Computed values

r2SCAN run on I8 Li6 Ti1 (space group Fm-3m) finished: ΔHf = -1.28 eV atom⁻¹
r2SCAN+rVV10 run on CsBiO2 (space group C2/c) finished: average volume per atom = 23.4 A^3/atom
Slack's formula on r2SCAN's elastic constants run on double perovskite lanthanum magnesium titanate finished: κL (Slack, 300 K) = 10.6 W/(m K)
r2SCAN+rVV10 run on Cr2SiO4 (space group I41/amd) finished: average volume per atom = 11.5 A^3/atom [experiment: Cr2SiO4 (Fddd): volume = 10.89 Å³/atom (diffraction)]